Calculated properties

A neutral H interstitial defect in trigonal Na2ThF6 in P321, trigonal (27-atom cell) was studied in PBEsol, where its net spin moment of the cell equals 0.926 μB and its largest spin moment on one atom equals 0.248 μB.
A neutral vacancy on the lanthanum sublattice (V$_\text{La}$) (6-fold site) in orthorhombic La$_{2}$CN$_{3}$Cl in Cmmm (28-atom cell, from the pure elements) was studied in r2SCAN, where its formation energy equals 7.14 eV.
orthorhombic LiFeN in Pmn2$_{1}$ was studied in PBEsol+DMFT, where its largest lasting moment of a d shell in the paramagnet equals 0.734 μB, its largest instantaneous moment of a d shell equals 2.000 μB and its mass enhancement of the quasiparticles equals 1.874.
Within BEEF-vdW, gallium substituting for niobium (Ga$_\text{Nb}$) in fergusonite lanthanum niobate in C2/c (1 in 4) is found to have a calculated widest gap near the Fermi level of 3.465 eV and a calculated gap between filled and empty levels of 0.198 eV. Experiment gives LaNbO4 (C2/c) an optical gap of 4.35 eV (from a fit that allows for excitons, at an unstated temperature, by diffuse reflectance, on a powder).
Within BLYP, monoclinic Ba$_{2}$N$_{2}$F in C2/c (remark: doubtful: it includes the strain energy of another functional's geometry) is found to have a formation energy of -1.73 eV per atom.
Platinum substituting for vanadium (Pt$_\text{V}$) in B-vanadium pentoxide (12.5% Pt) was studied in r2SCAN, where its net spin moment of the cell equals 1 μB and its largest spin moment on one atom equals 0.295 μB.
Within PBEsol+DMFT, the (10$\bar{1}$0) facet of hexagonal Zr$_{2}$VC in P6$_{3}$/mmc (11.1 Å film) is found to have a largest lasting moment of a d shell in the paramagnet of 2.642 μB and a largest instantaneous moment of a d shell of 3.047 μB.
Within PET-OMat-S (machine-learned potential), monoclinic Ga$_{3}$Al$_{2}$N$_{2}$SbP$_{2}$ in Cm is found to have a volume of 17.6 Å³ per atom.
Neutral antisite tantalum on the niobium sublattice (Ta$_\text{Nb}$) (site 1 of 3) in tetragonal ordered Ta$_{0.125}$Nb$_{0.875}$ in I4/mmm (32-atom cell) was studied in r2SCAN, where its mean outward shift of the defect site's first shell of neighbours equals 0.005 Å and its largest shift of a host atom equals 0.021 Å.
monoclinic ZrTiC in C2/m was studied in r2SCAN, where its volume equals 15.3 Å³ per atom.
rhombohedral ordered Ga$_{0.25}$Al$_{0.75}$P$_{0.25}$Sb$_{0.75}$ in R3m was studied in PBEsol (remark: without LO-TO splitting), where its highest zone-center phonon frequency equals 418 cm⁻¹.
The (0 0 1) facet of monoclinic IrInO$_{4}$ in P2/c (5.3 Å film) was studied in SCAN+rVV10, where its ionization potential equals 6.00 eV.
The (0001) surface of Mg3Ag2Ga4Al2 in P-3m1 (12.2 Å film) was studied in PBEsol, where its surface energy equals 0.78 J/m².
Within HSE06, the (1 0 0) facet of monoclinic TaPd$_{3}$ in P2$_{1}$/m (9.5 Å film) is found to have a work function of 4.75 eV.
Within r2SCAN, orthorhombic Hf$_{3}$CSb in Cmcm is found to have a lattice constant a of 3.525 Å, a lattice constant b of 11.49 Å and a lattice constant c of 8.881 Å.
A (100) film of Mg2LaZn2 (about 9 Å thick (on the ordered crystal's own axes), with Sc for the outermost La) was studied in HISS, where its work function equals 3.55 eV.
Within HISS, hexagonal TiCu$_{3}$Al$_{2}$ in P6$_{3}$/mmc is found to have a density of states within about 0.4 eV of the Fermi level of 0.351 states/eV per atom.
Within HSE06, Fe5Si in P-3m1 is found to have a net magnetic moment of 2.24 μB per atom.
The (1 0 0) facet of tetragonal SrZn$_{2}$Ge$_{2}$ in P4/nmm (4.3 Å film) was studied in HSE06 (remark: doubtful), where its density of states within about 0.2 eV of the Fermi level equals 0.468 states/eV per atom.
Within PBEsol, the (1 1 0) facet of tetragonal Hf$_{3}$Mn$_{2}$Fe in P4/mmm (8.8 Å film) is found to have a net magnetic moment of 0.57 μB per atom.
Within OFR2, tin substituting for lead (Sn$_\text{Pb}$) in triclinic In$_{2}$PbCl$_{2}$Br$_{2}$ in P$\bar{1}$ (1 in 5) (remark: doubtful: it includes the strain energy of another functional's geometry) is found to have a substitution energy of 0.66 eV.
Within HISS, the (1 0 0) facet of tetragonal In$_{2}$GaP$_{2}$Sb in I$\bar{4}$m2 (4.2 Å film) is found to have an electron affinity of 3.66 eV.
Within mBEEF, a neutral vacancy on the lanthanum sublattice (V$_\text{La}$) (7-fold site) in hexagonal La$_{5}$Sn$_{3}$Br in P6$_{3}$/mcm (36-atom cell, from the pure elements) (remark: doubtful: it includes the strain energy of another functional's geometry) is found to have a formation energy of 2.06 eV.
Within r2SCAN, Si substituting for Ge in La3In4Ge in I4/mcm (1 in 4) is found to have a substitution energy of 0.51 eV.